C7H8ClN3O4 (Cc): theory against experiment

Volume
- measured: 10.35 Å³/atom (100 K, diffraction)
- calculated, r2SCAN+rVV10: 9.92 Å³/atom